{"formula": "HgInPSe", "sg": "R3m, rhombohedral", "xc": "DFT-HSE06", "calculated band gap [eV]": 0.64}
{"formula": "ReAl₂Si", "sg": "P4₂/mnm, tetragonal", "xc": "r2SCAN+rVV10", "calculated band gap [eV]": 0.57}
{"formula": "AgGaSe₂", "sg": "P4̄m2, tetragonal", "xc": "DFT-HSE06", "calculated band gap [eV]": 0.95, "measured": "AgGaSe2 (I-42d): band gap 1.79 eV (single crystal, 80 K, optical absorption edge)"}
{"formula": "RbTh₂Sb₃", "sg": "P3̄m1, trigonal", "xc": "DFT-HSE06", "calculated band gap [eV]": 0.64}
{"formula": "Ta₃SnC₂", "sg": "P6₃/mmc, hexagonal", "xc": "DFT-r2SCAN", "calculated band gap [eV]": 0.00}
{"formula": "SrCaO(O2)", "sg": "P4/nmm", "xc": "DFT-HSE06", "calculated band gap [eV]": 4.51}
{"formula": "AgS₂", "sg": "P1̄, triclinic", "xc": "r2SCAN+rVV10", "calculated band gap [eV]": 0.97}
{"formula": "KNaSb₂S₄", "sg": "C2, monoclinic", "xc": "DFT-HSE06", "calculated band gap [eV]": 1.93}
{"formula": "Cu₂MgGeO₄", "sg": "Pc, monoclinic", "xc": "DFT-HSE06", "calculated band gap [eV]": 1.51}
{"formula": "Bi₅InO₆(NO₃)₄F₂", "sg": "P2, monoclinic", "xc": "optB86b-vdW", "calculated band gap [eV]": 2.57}
{"formula": "Pt35GeS36", "sg": "Pmm2", "xc": "r2SCANh", "calculated band gap [eV]": 1.03}
{"formula": "SrAl2Si2C4", "sg": "P4/m", "xc": "r2SCANh", "calculated band gap [eV]": 1.72}
{"formula": "NaCuMgTe2", "sg": "P3m1", "xc": "HSEsol", "calculated band gap [eV]": 1.91}
{"formula": "YCu2O4", "sg": "C2/c", "xc": "DFT-HSE06", "calculated band gap [eV]": 2.11}
{"formula": "L21 Mn₂TiSi", "xc": "DFT-r2SCAN", "calculated band gap [eV]": 0.00}
{"formula": "Ba₄TiTe₂O₁₂", "sg": "R3̄m, rhombohedral", "xc": "DFT-HSE06", "calculated band gap [eV]": 4.17}
{"formula": "InAlBr₄", "sg": "Pnna, orthorhombic", "xc": "DFT-HSE06", "calculated band gap [eV]": 4.43}
{"formula": "Mg3HgBe4Te8", "sg": "P-4", "xc": "DD-RSH-CAM with spin-orbit coupling", "calculated band gap [eV]": 2.41}
{"formula": "Cs₃RbTlAl₃S₈", "sg": "C2, monoclinic", "case": "start: r²SCAN", "xc": "GW (G₀W₀@r2SCAN)", "calculated band gap [eV]": 4.16}
{"formula": "Re₂B₃", "sg": "P3̄m1, trigonal", "xc": "DFT-PBEsol", "calculated band gap [eV]": 0.00}
{"formula": "Sc₆HfNb₅O₂₄", "sg": "P1̄, triclinic", "xc": "DFT-HSE06", "calculated band gap [eV]": 1.63}
{"formula": "Mo3O8", "sg": "P21/m", "xc": "r2SCAN+U", "calculated band gap [eV]": 1.03}
{"formula": "IrTaO4", "sg": "P-421m", "xc": "DFT-HSE06", "calculated band gap [eV]": 2.70}
{"formula": "α-LiMgN", "sg": "F4̄3m, cubic", "xc": "DFT-HSE06", "calculated band gap [eV]": 3.54, "measured": "LiMgN (alloy, Fm-3m): band gap 3.3 eV"}
{"formula": "KBa₃₁Ti₇PN₃₂", "sg": "P1, triclinic", "xc": "r2SCANh", "calculated band gap [eV]": 1.85}
{"formula": "Na₃BO₃", "sg": "R3̄c, rhombohedral", "xc": "DFT-HSE06", "calculated band gap [eV]": 4.25}
{"formula": "ZnBe₄Se₅", "sg": "C2, monoclinic", "xc": "DD-r2SCANH with spin-orbit coupling", "calculated band gap [eV]": 3.91}
{"formula": "B₂SeS", "sg": "Cm, monoclinic", "xc": "DFT-HSE06", "calculated band gap [eV]": 3.45}
{"formula": "UZrC2", "sg": "R-3m", "xc": "DFT-r2SCAN", "calculated band gap [eV]": 0.00}
{"formula": "CsSi", "sg": "C2/c, monoclinic", "xc": "an optimally tuned hybrid with spin-orbit coupling", "calculated band gap [eV]": 2.53}
{"formula": "Mg3ZnTe4", "sg": "Pmn21", "xc": "r2SCAN+rVV10", "calculated band gap [eV]": 2.70}
{"formula": "Ca₄MgSn₅F₃₀", "sg": "P1̄, triclinic", "xc": "rev-vdW-DF2", "calculated band gap [eV]": 5.29}